formula & space group & theory & result & measured \\
\hline
hauerite (MnS₂) & Pa-3 & LAK & a 6.164 Å & a = 6.101 Å (pyrite, 301 K, X-ray diffraction) \\
chalcocyanite (CuSO₄) & - & DFT-HSE06 & a 8.388 Å; lattice parameter b 6.760 Å; length of lattice vector c 4.919 Å & a = 8.409, b = 6.709, c = 4.833 Å (crystal structure refinement, on the paper's own axes) \\